Simulation summary

| compound | space group | case | method | remark | result | expt. |
|---|---|---|---|---|---|---|
| NbRhCoAl | P4mm | - | GGA-PBEsol | without LO-TO splitting | highest optical phonon frequency at Γ 345 cm-1 | - |
| MgZn2O3 | I4/mmm | -2.25% uniaxial strain along [001], other dimensions held | HSE06 hybrid DFT | - | calculated band gap 3.55 eV | MgZn2O3 (alloy, P63mc): band gap 3.99 eV (film, optical transmission) |
| stannite CZGeSe | - | - | GGA-PBEsol | - | K0 70 GPa | - |
| ordered In0.5Al0.5N | R-3m | on the lattice of ScAlN2 | PET-OMAD-S (machine-learned potential) | - | K0 302 GPa | - |